How well do first-principles methods describe C6H4Au2Cl6N2S2 (C2/c)?

Volume
- calculated, r2SCAN+rVV10: 17.77 Å³/atom
- lab: 18.07 Å³/atom (100 K, diffraction)